Computed values

| Formula | Symmetry | System | Theory | Remark | Highest-frequency Γ mode without LO–TO splitting [cm-1] | observed |
|---|---|---|---|---|---|---|
| rock-salt calcium sulphide | Fm-3m, No. 225 | 4 GPa | GGA-PBEsol | without LO-TO splitting | 259 | CaS (Fm-3m) at ambient pressure: highest zone-centre phonon 232 cm⁻¹ (infrared spectroscopy) |
| cubic Mo3Ag | Pm-3m, No. 221 | - | vdW-DF2 | without LO-TO splitting | 212 | - |
| B2 TiOs | Pm-3m | - | GGA-PBEsol | without LO-TO splitting | 234 | - |
| cubic CoCuGa2 | Fm-3m, No. 225 | - | PET-OMat-S (machine-learned potential) | without LO-TO splitting | 190 | - |
| rhombohedral CaGeN2 | R-3m, No. 166 | - | PET-MAD-S 1.6 (machine-learned potential) | without LO-TO splitting | 981 | - |
| 2H-AgGaO2 | P63/mmc | - | GGA-PBEsol | without LO-TO splitting | 687 | AgGaO2 (3-layer polytype, R-3m): highest zone-centre phonon 674 cm⁻¹ (powder, Raman) |
| rock-salt MgS | Fm-3m | - | GGA-PBEsol | without LO-TO splitting | 244 | highest zone-centre phonon 240 cm⁻¹ (infrared spectroscopy) |
| tetragonal RuCoSi2 | P4/mmm, No. 123 | - | GGA-PBEsol | without LO-TO splitting | 468 | - |
| D022 titanium trialuminide | - | +1.6% axial strain along [001] at fixed cross-section | EAM (force field) | doubtful: it relaxed to a cell whose proportions differ from the given one's by over 8%; without LO-TO splitting | 368 | - |
| Zn2STe | P3m1 | - | GGA-PBEsol | without LO-TO splitting | 298 | - |
| tetragonal HfTaNbN3 | I4mm, No. 107 | - | PET-MAD-S 1.6 (machine-learned potential) | without LO-TO splitting | 569 | - |
| LiZnN | F-43m | at 15 GPa | GGA-PBEsol | without LO-TO splitting | 552 | - |